crystal & symmetry & system & functional & result & observed \\
\hline
TaPd2Se4 & C2/m & - & r2SCAN+rVV10 & net moment 0.00 μB per atom & - \\
MgFe2Al2HfV2O12 & P1, no. 1 & - & r2SCAN+U & shear modulus 89 GPa; Young's modulus 233 GPa & - \\
CaRu2O5 & Pnma & no spin & r2SCAN meta-GGA & energy of formation -1.67 eV per atom & - \\
CrGeO3(OH) & Cc, no. 9 & - & HSE06 hybrid DFT & calculated band gap 4.06 eV & - \\
MnCoGa8 intermetallic & Pm-3m, no. 221 & - & r2SCAN meta-GGA & density 6.55 g/cm³; cohesive energy 3.17 eV/atom; states at Fermi level 0.434 per eV per atom & - \\
Sn2O (tin oxide) & P4/nmm, no. 129 & - & r2SCAN+rVV10 & energy of formation -0.88 eV per atom & - \\
Ti3Ta3N5 & C2/m & - & r2SCAN meta-GGA & net moment 0.00 μB per atom & - \\
TiMnFe4 intermetallic & F-43m, no. 216 & (100) face & r2SCAN meta-GGA & work function 4.11 eV & - \\
Cs4CuGaTe4 (cesium copper gallium telluride) & P-1, no. 2 & - & r2SCAN+rVV10 & bulk modulus 12 GPa & - \\
Ba4Mn2Ta2O11F & P4_2/mmc, no. 131 & - & r2SCAN meta-GGA & bulk modulus 146 GPa & - \\
Ni6Pd9Te2 (nickel palladium telluride) & I4mm, no. 107 & - & a learned potential, on a structure that the potential relaxed and DFT didn't & volume by a learned potential, on a structure that it relaxed and DFT didn't 15.05 Å³ per atom; formation energy by a learned potential, on a structure that it relaxed and DFT didn't -0.102 eV per atom; energy above rivals by a learned potential, on a structure that it relaxed and DFT didn't 68 meV per atom & - \\
barium chloride (BaCl2) & P4_2/mnm, no. 136 & - & r2SCAN+rVV10 & volume 39.1 Å³ per atom & BaCl2 (Fm-3m): volume = 32.95 Å³/atom (diffraction) \\
CaMg(BO3)F & Pnma & - & r2SCAN meta-GGA & shear modulus 51 GPa; Young's modulus 132 GPa & - \\
Ir2MoO6 (iridium molybdenum oxide) & P4_2/mnm, no. 136 & - & HSE06 hybrid DFT & calculated band gap 0.00 eV & - \\
ScTaO3S & P-1, no. 2 & - & r2SCAN+rVV10 & energy of formation -2.98 eV per atom & - \\
MoO(PO4) & P4/n & - & r2SCAN+U & bulk modulus 54 GPa & - \\